intermetallic LiTiRhPb (F-43m)
functional: DFT-PBEsol
static dielectric constant: 35.9

CsRbK2Zn2O4 (Amm2)
functional: DFT-r2SCAN
static dielectric constant: 8.3

ZnHfO3 (R-3)
functional: DFT-PBEsol
static dielectric constant: 20.9

MgCdSeTe (Cc)
functional: r²SCAN+D4
static dielectric constant: 8.5

ScInN2 (I41/amd)
functional: DFT-PBEsol
static dielectric constant: 45.9

zinc selenide, uniaxial ε_[001] = +3%, ε_⊥ = 0
functional: DFT (LDA)
remark: doubtful
static dielectric constant: 10.6
observed: unstrained ZnSe (F-43m): static permittivity 9.2 (300 K)

CdTlP3O6 (R3)
functional: DFT-r2SCAN
static dielectric constant: 8.3

aluminum arsenide, biaxial ε_∥ = +2%, (111) plane
functional: DFT-PBEsol
static dielectric constant: 11.9
observed: unstrained AlAs (zincblende, F-43m): static permittivity 10.1 (298 K)

rutile germanium dioxide (P42/mnm), +1.5% shear deformation between [001] and [110]
functional: SOGGA11
static dielectric constant: 14.9
observed: unstrained GeO2 (P42/mnm): static permittivity 14.5 (single crystal, in the basal plane, infrared reflectance)

Ag2SiS3 (Cc), -1% uniaxial strain along [010]
functional: DFT-PBEsol
remark: doubtful
static dielectric constant: 10.1

calcium peroxide (Pna21)
functional: DFT-PBEsol
static dielectric constant: 9.6

cesium sodium mercury sulfide (CsNaHgS2) (I-4m2)
functional: DFT-PBEsol
remark: doubtful
static dielectric constant: 15.7